Compound	Symmetry	Case	Functional	Result	measured
AgYGaSn	Pmmm, orthorhombic	at the lattice parameters of MgYGaSn	hybrid DFT (HSE06)	density of states within about 0.2 eV of the Fermi energy 0.332 states/eV per atom; Fermi velocity averaged over the Fermi surface 8.410 10⁵ m/s	-
HfTiMo2	Fm-3m, cubic	-	DFT (LDA)	density of states within about 0.2 eV of the Fermi energy 1.459 states/eV per atom; Fermi velocity averaged over the Fermi surface 4.582 10⁵ m/s	-
Mg6InSn	P4/mmm, tetragonal	-	hybrid DFT (HSE06)	density of states within about 0.2 eV of the Fermi energy 0.284 states/eV per atom	-
1T-molybdenum ditelluride	-	-	rVV10	density of states within about 0.2 eV of the Fermi energy 0.447 states/eV per atom; Fermi velocity averaged over the Fermi surface 3.115 10⁵ m/s; relative energy vs. the 2H polytype 168.9 meV atom⁻¹	-
Ti2InGa	P4/mmm, tetragonal	-	r2SCAN-L	density of states within about 0.2 eV of the Fermi energy 0.738 states/eV per atom; Fermi velocity averaged over the Fermi surface 3.266 10⁵ m/s	-
WP2	C2/m	+3% biaxial strain in the (100) plane	r2SCAN+SOC	density of states within about 0.2 eV of the Fermi energy 0.268 states/eV per atom	-
HfZrIn	I4mm, tetragonal	-	DFT (r2SCAN)	density of states within about 0.2 eV of the Fermi energy 0.918 states/eV per atom; Fermi velocity averaged over the Fermi surface 3.862 10⁵ m/s; orientationally averaged unscreened plasma frequency 4.657 eV; intraband plasma energy for polarisation parallel to the basal plane 5.020 eV; Drude ħω_p (c-axis component) 3.828 eV; orientationally averaged ρλ figure of merit 10.63 10⁻¹⁶ Ω m²	-
Ba4Zn	I4/mmm	-	DFT (r2SCAN)	density of states within about 0.2 eV of the Fermi energy 1.418 states/eV per atom; G_VRH 6.76 GPa; polycrystalline Young's modulus (Hill) 16.85 GPa; stiffness matrix element C11 28.06 GPa; stiffness matrix element C12 1.70 GPa; stiffness matrix element C13 5.64 GPa	-
Mo3Ru	P2/m, monoclinic	at the lattice parameters of Mo3Ag	DFT (r2SCAN)	density of states within about 0.2 eV of the Fermi energy 1.122 states/eV per atom; Fermi velocity averaged over the Fermi surface 3.909 10⁵ m/s	-
YCo4Ga	F-43m, cubic	-2% uniaxial deformation along [001]	hybrid DFT (HSE06)	density of states within about 0.2 eV of the Fermi energy 0.337 states/eV per atom; spin polarisation in the vicinity of the Fermi level 16.70 %; largest on-site spin moment 2.053 Bohr magnetons; E_strain 0.905 meV atom⁻¹; uniaxial stress σ (positive in tension) -0.670 GPa	unstrained YCo4Ga (alloy, P6/mmm): ordered moment = 0.9 μB (for Co, 293 K, neutron powder diffraction)
Co2MnSb	Fm-3m, cubic	at the lattice parameters of Co2MnGa	DFT (LDA)	density of states within about 0.2 eV of the Fermi energy 1.167 states/eV per atom; Fermi velocity averaged over the Fermi surface 2.188 10⁵ m/s; spin polarisation in the vicinity of the Fermi level -57.38 %; largest on-site spin moment 2.909 Bohr magnetons	-
LaPt2Mg2	P4/mmm, tetragonal	-	DFT (r2SCAN)	density of states within about 0.2 eV of the Fermi energy 0.486 states/eV per atom; orientationally averaged unscreened plasma frequency 4.633 eV; intraband plasma energy for polarisation parallel to the basal plane 4.939 eV; Drude ħω_p (c-axis component) 3.951 eV; orientationally averaged ρλ figure of merit 14.21 10⁻¹⁶ Ω m²; basal-plane resistivity scaling figure of merit (ρ0λ) 12.65 10⁻¹⁶ Ω m²	-
Ti2GaN	R-3m, rhombohedral	under 5 GPa pressure	optB86b-vdW	density of states within about 0.2 eV of the Fermi energy 0.399 states/eV per atom; Fermi velocity averaged over the Fermi surface 3.439 10⁵ m/s	-
YPd	Cmcm, orthorhombic	-	MS-PBEl	density of states within about 0.2 eV of the Fermi energy 0.670 states/eV per atom; Fermi velocity averaged over the Fermi surface 4.610 10⁵ m/s	-
Mg2Cu3P	R-3m, rhombohedral	at the lattice parameters of Mg2Cu3As	HISS	density of states within about 0.2 eV of the Fermi energy 0.242 states/eV per atom	-
YTiPO	P4/nmm, tetragonal	-	DFT (r2SCAN)	density of states within about 0.2 eV of the Fermi energy 0.413 states/eV per atom	-